DFT results

DFT-PBE run on LaScO3 (P3m1) finished: computed band gap = 3.02 eV [experimental value: LaScO3 (Pnma): band gap 6.0 eV (onset of optical conductivity)]
PET-OMat-S (machine-learned potential) run on iridium cobalt nickel silicide IrCoNi2Si8 (P4mm) (remark: without LO-TO splitting) finished: top optical phonon = 391 cm⁻¹
DFT (r2SCAN) run on indium aluminum nitride InAl5N6 (Cm), (100) plane strained biaxially by -1.2% finished: mean electron mass = 0.31 electron masses
PBE+D3(BJ) run on tin magnesium oxide SnMgO2 (P21/m) (remark: doubtful) finished: hole mass (harmonic mean over directions) = 1.159 m_e
PET-MAD-S 1.6 (machine-learned potential) run on InBSb2 (P-4m2) finished: elastic constant C44 = 41.07 GPa, Poisson's ratio (Hill average) = 0.288, Vickers hardness (empirical estimate) = 4.597 GPa, longitudinal speed of sound in a polycrystal = 4.129 km/s, transverse speed of sound in a polycrystal = 2.253 km/s, elastic Debye temperature = 254.0 K
DFT-PBE run on SnS, sheet finished: lowest optical phonon at the zone centre (negative if imaginary) = 43.52 cm⁻¹
rev-vdW-DF2 run on platinum aluminum lead iodide Pt3AlPb2I2 (Imm2) finished: energy of formation = -0.23 eV per atom
DFT-PBEsol run on indium gallium aluminum nitride In2GaAl2N5 (R3m) finished: computed band gap = 0.70 eV
B3LYP run on lead hafnium titanium oxide Pb2HfTiO6 (P4mm) finished: computed band gap = 4.12 eV
PBE+U run on CsVF4 (Pmmn) finished: net moment = 0.00 μB per atom
DFT-PBE run on magnesium tin nitride MgSnN2 (R3m) finished: volume = 14.5 Å³ per atom
hybrid DFT (HSE06) run on iron sulfide FeS, freestanding sheet, at the lattice parameters of FeSe (remark: doubtful) finished: computed band gap = 0.00 eV
TPSS run on zinc-blende CdS (F-43m), -3% biaxial strain in the (111) plane finished: computed band gap = 1.17 eV [experimental value: unstrained CdS (sphalerite, F-43m): band gap 2.42 eV (298 K)]
MACE-MPA-0 (machine-learned potential) run on Ga2NAs (P3m1), uniaxial strain ε = +2% along [11-20] finished: volume = 17.5 Å³ per atom
DFT-PBE run on In2SbAs (Pmm2) finished: volume = 32.7 Å³ per atom
DFT (r2SCAN) run on Mg-Mo-Al compound MgMo4Al (C2/m), (001) plane strained biaxially by -2.4% finished: density of states within about 0.2 eV of the Fermi level = 0.698 states/eV per atom, energy relative to the unstrained cell = 14.72 meV/atom, mean in-plane stress, positive in tension = -6.144 GPa
PET-MAD-S 1.6 (machine-learned potential) run on alpha-Si3N4 (P31c), +2.4% uniaxial strain along [11-20], other dimensions held finished: energy relative to the unstrained cell = 7.456 meV/atom, uniaxial stress, positive in tension = 9.429 GPa
DFT-PBEsol run on sodium bismuth chloride NaBiCl4, freestanding sheet finished: electron affinity = 4.71 eV
DFT-PBEsol run on Ag3SBr (R3) finished: computed smallest direct gap = 0.818 eV
DFT-PBE run on Mn2STe (P-6m2), shear strain of +2.4% between the [11-20] and [0001] directions (remark: doubtful) finished: density of states within about 0.2 eV of the Fermi level = 0.137 states/eV per atom
DFT-PBE run on SnSi4C5 (P3m1), (0001) plane strained biaxially by -2.4% finished: lattice constant a = 3.121 Å, lattice constant c = 13.23 Å, density = 4.333 g/cm³, mean distance to the nearest neighbour = 1.902 Å, shortest distance from Sn to its first shell of neighbours = 2.046 Å, longest distance from Sn to its first shell of neighbours = 2.201 Å
DFT-PBEsol run on Cu2PF (P-4m2) finished: density of states within about 0.2 eV of the Fermi level = 0.251 states/eV per atom, mean Fermi velocity = 6.654 10⁵ m/s
PBEsol+D3(BJ)+U run on zinc cadmium telluride ZnCdTe2 (P-4m2), (001) plane strained biaxially by +3.6% (remark: without LO-TO splitting) finished: top optical phonon = 176 cm⁻¹
WC run on Mg-Gd-Co compound MgGdCo4 (F-43m) (remark: not the ground state; doubtful: the average over energy may be far from the value at the Fermi level itself, and can even change the other way) finished: density of states within about 0.2 eV of the Fermi level = 1.398 states/eV per atom
DFT (LDA) run on magnesium zinc oxide MgZnO2 (P3m1), (0001) plane strained biaxially by +3% finished: static permittivity = 8.1
DFT-PBEsol run on ilmenite-type LiTaO3 (R-3) finished: volume = 11.1 Å³ per atom [experimental value: LiTaO3 (R3c): volume 10.56 Å³/atom (diffraction)]
DFT (LDA) run on indium gallium aluminum oxide InGa2AlO6 (Cm), uniaxial strain ε = +1% along [010] finished: mean electron mass = 0.25 electron masses
DFT-PBEsol run on HfZrSi2O8 (P2) finished: computed smallest direct gap = 3.401 eV
MACE-MPA-0+D3(BJ) (machine-learned potential) run on Cd2SSe (P3m1), +1% uniaxial strain along [0001] finished: volume = 27.2 Å³ per atom
PET-OMat-S (machine-learned potential) run on Hf2Si4CGe5 (P3m1) finished: energy of formation = 0.30 eV per atom
DFT-PBEsol run on hcp K (P63/mmc) finished: lowest optical phonon at the zone centre (negative if imaginary) = 33.00 cm⁻¹
rev-vdW-DF2 run on scandium tantalum nitride ScTaN2 (P63/mmc), shear strain of +1.5% between the [11-20] and [0001] directions finished: computed band gap = 0.00 eV